DFT results

Crystal; Symmetry; Case; Theory; Remark; Result; measured
HZO; P-4m2; +1% biaxial strain in the (001) plane; DFT (PBEsol); -; static dielectric constant 91; Hf0.5Zr0.5O2 (alloy, Pca21): static permittivity = 36 (10 nm film, 1 kHz, zero bias, oxygen-rich (10 s ozone dose), ferroelectric, small-signal capacitance)
Hf3GeSi2N8; Pm; -; DFT (PBEsol); -; mean distance from the Hf site to its 4 nearest neighbours 2.016 Å; -
layered alpha-lithium aluminate; -; -; PBE+D3(BJ); without LO-TO splitting; highest zone-center phonon frequency 735 cm-1; -
KCoF3; P4/mmm; at 4.5 GPa; r2SCAN meta-GGA; doubtful: the run may have ended in a false, metastable or unconverged electronic or spin state; "lattice constant a 3.959 Å; lattice constant c 3.997 Å"; -
rock-salt lithium chloride; Fm-3m; -1.6% uniaxial strain along [001]; DFT (PBEsol); -; "lowest optical phonon at the zone centre (negative if imaginary) 197.3 cm⁻¹; mean electronic relative permittivity 3.093; long-wavelength refractive index (mean over directions) 1.759; birefringence (extraordinary less ordinary index) -0.006"; "unstrained LiCl (Fm-3m): refractive index = 1.662 (at 589 nm, 298 K); unstrained LiCl (rocksalt, Fm-3m): electronic permittivity = 2.7 (long-wavelength electronic)"
SrCaTiMnO6; Pmmm; +1.5% biaxial strain in the (001) plane; PET-OMat-S (machine-learned potential); -; volume 12 Å³/atom; -
Mo4SSe7; P3m1; -; DFT-LDA; doubtful: it includes the strain energy of another functional's geometry; formation energy -0.8 eV/atom; -
L12 Ni3Pt; Pm-3m; -; DFT (PBEsol); doubtful; mean Fermi velocity 2.354 10⁵ m/s; -
hcp Co; P63/mmc; -; DFT (PBE); -; lowest optical phonon at the zone centre (negative if imaginary) 152.7 cm⁻¹; -
PZT 50/50; P4mm; -0.8% uniaxial strain along [100]; DFT (PBEsol); -; "lattice constant c 4.287 Å; density 7.983 g/cm³; mean distance to the nearest neighbour 2.036 Å; shortest distance from Ti to its first shell of neighbours 1.758 Å; longest distance from Ti to its first shell of neighbours 1.959 Å; mean transverse strain 0.305 %"; -
Co3NiCu2; Cm; +2% uniaxial strain along [010], other dimensions held; RPBE; -; "density of states within about 0.2 eV of the Fermi level 0.985 states/eV per atom; spin polarisation near the Fermi level -66.48 %; largest spin moment on one atom 1.706 μB"; -
K4PbO4; P-1; at 0.5 GPa; r2SCAN meta-GGA; -; "lattice constant a 6.562 Å; lattice constant b 6.567 Å; lattice constant c 9.839 Å; density 3.831 g/cm³; mean distance to the nearest neighbour 2.338 Å; shortest distance from O to its first shell of neighbours 2.074 Å"; K4PbO4 (P-1): a = 6.586, b = 6.584, c = 9.866 Å (diffraction, on the paper's own axes)
LuScTa2O8; P2; +1.6% biaxial strain in the (001) plane; HSE06 hybrid DFT; -; calculated smallest direct gap 5.660 eV; -
rock-salt iron(II) oxide; -; -1% biaxial strain in the (001) plane; DFT-LDA; doubtful; "density of states within about 0.2 eV of the Fermi level 0.992 states/eV per atom; spin polarisation near the Fermi level -42.18 %"; -
BeCd2HgS4; Pm; -; HSE06@PBE; -; calculated smallest direct gap 1.884 eV; -
CdZn5SeTe5; P3m1; +1.6% biaxial strain in the (11-20) plane; DFT (PBEsol); doubtful: the gap is so narrow that the bands may be inverted; mean electron effective mass 0.07 m_e; -
InGaAlAs3; Cm; -; DFT-LDA; -; formation energy -0.3 eV/atom; -
Ga4Al2P5Sb; Pm; -; PET-MAD-S 1.6 (machine-learned potential); -; bulk modulus 72 GPa; -
WV7N8; P-3m1; -; DFT (PBE); doubtful: it includes the strain energy of another functional's geometry; formation energy -1.0 eV/atom; -
3R graphite (carbon); -; started as R-3m (form 2); GFN1-xTB (tight binding); -; "elastic constant C44 1.07 GPa; energy relative to the R-3m (form 1) structure -1.05 meV/atom; Poisson's ratio (Hill average) 0.246"; C (diamond, Fd-3m): Poisson's ratio = 0.07 (CVD)
L12 PdAu3; Pm-3m; -; EAM (force field); -; "longitudinal speed of sound in a polycrystal 3.517 km/s; transverse speed of sound in a polycrystal 1.379 km/s; elastic Debye temperature 183.1 K"; -
magnesite (MgCO3); R-3c; -; HSE06@PBE; -; calculated smallest direct gap 7.630 eV; -
Sc3InN4; P4/mmm; -; PET-MAD-S 1.6 (machine-learned potential); -; lowest optical phonon at the zone centre (negative if imaginary) 129.8 cm⁻¹; -
YNbO4; I-4m2; -; DFT (PBEsol); -; hole mass (harmonic mean over directions) 2.791 m_e; -
silica; I41/amd; +4.5% biaxial strain in the (100) plane; revPBE; -; calculated smallest direct gap 5.220 eV; unstrained SiO2 (P42/mnm): optical gap = 8.75 eV (single crystal, 290 K, optical absorption threshold)
tetragonal bismuth oxyiodide; -; -0.8% biaxial strain in the (001) plane; HSE06@PBE; -; calculated band gap 2.4 eV; unstrained BiOI (matlockite, P4/nmm): band gap = 1.7 eV (approximate value)
RbAgF3; Pm-3m; -; DFT-LDA; -; "Poisson's ratio (Hill average) 0.377; longitudinal speed of sound in a polycrystal 4.543 km/s; transverse speed of sound in a polycrystal 2.019 km/s; elastic Debye temperature 272.5 K"; -
TiCoPtAl; Pmmm; -2.4% biaxial strain in the (001) plane, other dimensions held; MACE-MPA-0 (machine-learned potential); -; "energy relative to the unstrained cell 22.37 meV/atom; mean in-plane stress, positive in tension -11.64 GPa"; -
rhombohedral lanthanum oxyfluoride; R-3m; -; DFT (PBEsol); -; "density 6.203 g/cm³; mean distance to the nearest neighbour 2.439 Å; lattice constant a 4.011 Å; lattice constant c 20.05 Å; mean distance from the La site to its 8 nearest neighbours 2.480 Å"; "a = 4.06, c = 20.21 Å; LaOF (phase not stated): density = 6.02 g/cm³"
InGaPSb; P3m1; -1% biaxial strain in the (0001) plane; PET-MAD-S 1.6 (machine-learned potential); -; "energy relative to the unstrained cell 1.520 meV/atom; mean in-plane stress, positive in tension -0.930 GPa"; -
Zr5VC4; P-3m1; on the lattice of Ti5VC4; DFT (PBE); -; density of states within about 0.2 eV of the Fermi level 0.281 states/eV per atom; -
litharge (lead(II) oxide); -; -1.5% biaxial strain in the (001) plane; rVV10; -; lowest optical phonon at the zone centre (negative if imaginary) 82.44 cm⁻¹; -